DFT results

| formula | symmetry | system | functional | result | measured |
|---|---|---|---|---|---|
| monoclinic Be$_5$ZnO$_6$ | Cm, No. 8 | - | SevenNet-0+D3(BJ) (machine-learned potential) | polycrystalline shear modulus in the Voigt-Reuss-Hill approximation 106.8 GPa; Young's modulus E in the Hill approximation 271.2 GPa | - |
| BiRu2AlO6 | R3 | - | r2SCAN | N(E) within ~0.2 eV of E$_F$ 0.840 states/eV per atom | - |
| tetragonal B$_2$NAs | P$\bar{4}$m2, No. 115 | - | WC | ΔE$_f$ 0.03 eV per atom | - |
| orthorhombic Hf$_2$ZrC$_3$ | Cmcm, No. 63 | - | PBE | cell volume per atom 12.8 Å³ per atom | - |
| WZ GaAs | - | - | PBEsol | cell volume per atom 23.0 Å³ per atom | GaAs (F-43m): volume 22.59 Å³/atom (diffraction) |
| trigonal VSn$_2$S$_6$ | P$\bar{3}$m1, No. 164 | +1% biaxial strain in the (0001) plane | LDA | magnetic moment 0.12 Bohr magnetons per atom | - |
| trigonal Cd$_2$HgF$_6$ | P$\bar{3}$m1, No. 164 | +1.5% biaxial strain in the (0001) plane | LDA | calculated band gap E$_g$ 1.71 eV | - |
| monoclinic SrLa$_2$P$_2$Cl$_2$ | Cc, No. 9 | -0.5% biaxial strain in the (001) plane | PBEsol | cell volume per atom 25.4 Å³ per atom | - |